First-principles data

marcasite-type OsP2 by WC -> computed energy band gap 0.78 eV; vs lab value: optical gap = 1.2 eV (at 300 K, by optical reflectance, on a polycrystal)
In1 O9 P3 (space group Cc) by PBE -> unit-cell parameter a 13.81 Å, lattice parameter b 6.694 Å, cell length c 9.849 Å, theoretical density 3.227 g/cm³, average nearest-neighbor distance 1.572 Å, conventional unit-cell parameter β 127.4 degrees; vs lab value: density = 3.41 g/cm³ (monoclinic, experimental density)
InN (space group F-43m) by r2SCAN -> modulus of rigidity (Hill average) 55.08 GPa, Young's modulus E in the Hill approximation 146.1 GPa, energy relative to wurtzite 13.05 meV per atom, Poisson's ratio from the Hill-averaged bulk and shear moduli 0.326, Vickers hardness (empirical model) 8.317 GPa, polycrystalline longitudinal sound velocity 5.579 km/s; vs lab value: InN (wurtzite, P63mc): Knoop hardness = 1140 kgf/mm²
ordered CdS0.5Se0.5 (space group C2) by HSE06 (remark: doubtful: it includes the strain energy of another functional's geometry) -> E − E(I212121 ordering) 0.689 meV per atom
lanthanum silver antimonide (LaAgSb2) (space group P4/nmm), biaxially strained by +2.4% in the (100) plane, cell otherwise fixed by PET-OMAD-S (machine-learned potential) -> elastic strain energy 12.07 meV per atom, avg. in-plane stress (+ = tension) 3.053 GPa
TiTa intermetallic (space group Cmmm), +2.4% strain applied along the [100] axis by PBEsol+SOC -> DOS within ~0.2 eV of EF 1.819 states/eV per atom, average vF 3.317 10⁵ m/s
TiAl intermetallic (space group P-6m2), under an applied pressure of 4 GPa by RPBE -> DOS within ~0.2 eV of EF 1.256 states/eV per atom, average vF 2.931 10⁵ m/s
Ta3W3N4 (space group P4mm), +0.75% uniaxial strain along [001] by optB88-vdW -> DOS within ~0.2 eV of EF 0.287 states/eV per atom, elastic strain energy 0.823 meV per atom, σ_uniaxial (tensile > 0) 3.138 GPa
TiNbAl6 intermetallic (space group C2/m), -2% (100) biaxial strain by rev-vdW-DF2 -> DOS within ~0.2 eV of EF 0.299 states/eV per atom, elastic strain energy 11.94 meV per atom, avg. in-plane stress (+ = tension) -6.399 GPa
Bi1 Cd1 Ge1 P1 (space group R3m) by PBEsol -> lowest Γ-point phonon frequency excluding acoustic modes (imaginary reported as negative) 18.51 cm⁻¹
chromium zinc iron oxide (Cr3ZnFe8O16) (space group P-4m2) by PBE+U -> formation energy -1.73 eV/atom
nickel lead sulfide (Ni3Pb2S2) (space group R-3m) by r2SCAN -> V/N 17.8 Å3/atom; vs lab value: volume = 17.51 Å³/atom (diffraction)
B1 In1 Sb2 (space group R3m) by LDA -> DOS within ~0.2 eV of EF 0.217 states/eV per atom, average vF 4.664 10⁵ m/s
ordered Sc0.75In0.25N (space group Cmmm), -1% strain applied along the [001] axis by revPBE -> computed energy band gap 0.80 eV
Sb2GaP2As (space group Cm) by PBE -> mean distance between the antimony site and the 4 closest atoms 2.827 Å
HfZr3C4 (space group C2/m), +1.5% biaxial strain in the (010) plane by RPBE (remark: doubtful: the k-mesh, or the interpolation on it, may be too coarse) -> DOS within ~0.2 eV of EF 0.150 states/eV per atom
F1 O2 Rb1 S1 (space group P21/m), -1% (001) biaxial strain by mBJ -> computed minimum direct energy gap 5.839 eV
nickel selenide (NiSe) (space group P4/nmm) by rev-vdW-DF2 -> formation energy -0.22 eV/atom; vs lab value: NiSe (phase not stated): formation enthalpy = -14.1 kcal/mol (298 K)
TlPbI3 (space group Cmcm) by PBEsol (remark: without LO-TO splitting) -> highest Γ-point phonon frequency 106 cm⁻¹
calcium selenide (CaSe) (space group Fm-3m) by MACE-MPA-0+D3(BJ) (machine-learned potential) -> V/N 25.6 Å3/atom
Rh5Ni (space group P-6m2) by PBEsol -> computed energy band gap 0.00 eV
Ga2 Ge1 Te4 (space group R-3m), under an applied pressure of 4.5 GPa by r2SCAN+D3(BJ) -> V/N 24.4 Å3/atom
barium indium telluride (BaIn2Te4), free-standing 2D crystal, in the unit cell of BaBi2Te4 by LDA -> me* 0.29 m0
rock-salt PbTe, +0.5% (001) biaxial strain by PBEsol -> elastic strain energy 0.645 meV per atom, avg. in-plane stress (+ = tension) 0.627 GPa